orthorhombic Li2NiO2: theory against experiment

### Volume
| source | value | notes |
|---|---|---|
| r2SCAN+U | 9.23 Å³/atom | calculated |
| r2SCANh | 9.14 Å³/atom | calculated |
| r2SCAN | 9.2 Å³/atom | calculated |
| PBEsol | 9.156 Å³/atom | calculated |
| r2SCAN+rVV10 | 9.11 Å³/atom | calculated |
| rev-vdW-DF2 | 9.447 Å³/atom | calculated |
| PET-OMat-S (machine-learned potential) | 9.766 Å³/atom | calculated |
| expt. | 9.39 Å³/atom | diffraction |